Al₂HgS₄ (I-4, No. 82); r2SCAN meta-GGA; average electron effective mass: 0.28 m_e
Mg₄CaSrSb₄ (C2/m, No. 12); DFT (PBEsol) (remark: doubtful); ⟨ε∞⟩: 10.56; long-wavelength refractive index n∞ averaged over polarisation directions: 3.249
Ga₃Rh (Pm-3m, No. 221); r2SCAN meta-GGA; cell volume per atom: 15 A^3/atom [experimental value: Ga3Rh (Cmc21): volume = 15.56 Å³/atom (diffraction)]
SnGe₄Pb (I-4m2, No. 119); DFT (PBE); average DOS within approximately ±0.2 eV of the Fermi level: 0.125 states/eV per atom